Computed values

According to PBEsol+D3(BJ), Cu<sub>4</sub>As (No. 87) has a density of states within about 0.2 eV of the Fermi energy of 0.296 states/eV per atom.

At the MS-B86bl level, L21 MnFe2Ga (Fm-3m) (remark: not the ground state) shows a density of states within about 0.2 eV of the Fermi energy of 1.367 states/eV per atom, a mean Fermi velocity ⟨v<sub>F</sub>⟩ of 1.785 10⁵ m/s, a degree of spin polarisation around E<sub>F</sub> of -22.40 % and a largest single-site spin moment (m<sub>max</sub>) of 2.052 μB.

At the DFT (PBEsol) level, CsNa2Au3Bi2 (R-3m) (remark: doubtful: it relaxed to a cell whose proportions differ from the given one's by over 8%) shows a G<sub>VRH</sub> of 11.60 GPa, an E<sub>VRH</sub> of 29.32 GPa, an elastic stiffness constant C<sub>11</sub> of 44.17 GPa, an elastic stiffness constant C<sub>12</sub> of 24.26 GPa, an elastic stiffness constant C<sub>13</sub> of 15.97 GPa and an elastic stiffness constant C<sub>33</sub> of 17.23 GPa.

At the rVV10 level, TiSnS4 (P3m1) shows a formation energy from the elements of -0.93 eV per atom.

According to MS-PBEl, Ga<sub>2</sub>NiPd (No. 123) has a density of states within about 0.2 eV of the Fermi energy of 0.419 states/eV per atom and a mean Fermi velocity ⟨v<sub>F</sub>⟩ of 6.968 10⁵ m/s.

According to DFT (PBEsol), Cd<sub>2</sub>CaAs<sub>2</sub> (No. 164) has an atomic volume of 23.5 Å³/atom. When it is measured, the volume is 23.99 Å³/atom (diffraction).

According to HSE06 hybrid DFT, Sc2TeSe3 (P1) has a formation energy from the elements of -1.47 eV per atom.

According to HSEsol, Ta3NbSe8 (R-3m) has a computed electronic band gap of 0.00 eV.

According to r2SCAN meta-GGA, CdHgZn2Te3Se (Cm) has a formation energy from the elements of -0.50 eV per atom.

According to DFT (PBEsol), AlYN<sub>2</sub> (No. 156) (-0.5% biaxial strain parallel to (10-10)) has an atomic volume of 14.0 Å³/atom.

At the HISS level, ε-SnCu<sub>3</sub> (No. 59) (-3.6% biaxial strain parallel to (010)) shows a computed electronic band gap of 0.00 eV. Experimentally, unstrained SnCu3 (Cmcm) has a band gap of 0 eV (metallic, no gap).

At the TASK level, HfZrS4 (P2/m) (-2.4% biaxial strain in the (001) plane) shows a computed direct band gap of 1.623 eV.

According to r2SCAN+rVV10, GeBiSe<sub>3</sub> (No. 148) has a computed direct band gap of 0.616 eV.

According to HISS, TiVCN (No. 160) (under 5 GPa) has a wavenumber of the lowest-lying optical phonon at the Brillouin zone centre (negative if imaginary) of 208.5 cm-1.

According to r2SCAN+D3(BJ), ZrHfSe<sub>2</sub>Te<sub>2</sub> (No. 12) (-2.4% biaxial strain parallel to (100)) has a lattice parameter a of 14.68 angstrom, a cell length b of 3.779 angstrom, a lattice constant c of 6.534 angstrom, a volumetric mass density of 6.870 g/cm³, an average nearest-neighbour interatomic distance of 2.725 angstrom and a minimum first-shell distance around Hf of 2.651 angstrom.

According to r2SCAN meta-GGA, Cd<sub>2</sub>ZnMg<sub>2</sub>S<sub>2</sub>Te<sub>3</sub> (No. 8) has a formation energy from the elements of -0.87 eV per atom.